According to PBE+D3, ZnTe (zinc telluride) ((001) biaxial strain, ε = +1.5%) has a cell volume per atom of 29.6 Å³ per atom. Experiment gives unstrained ZnTe (F-43m) a volume of 28.08 Å³/atom (diffraction).
According to DFT (r2SCAN), α-Ga₄GeO₈ has a cell volume per atom of 10.9 Å³ per atom. In experiments on it, the volume is 10.84 Å³/atom (diffraction).
According to DFT (PBEsol), CoMnNa₂As₂ (P-4m2) (under biaxial strain of +1.6% in the (110) plane, other dimensions fixed) (remark: doubtful) has a magnetic moment per atom of 0.25 Bohr magnetons per atom.
According to DFT (PBE), TiW₃S₂Se₆ (Pm) has a N(E) within ~0.4 eV of EF of 0.322 states/eV per atom.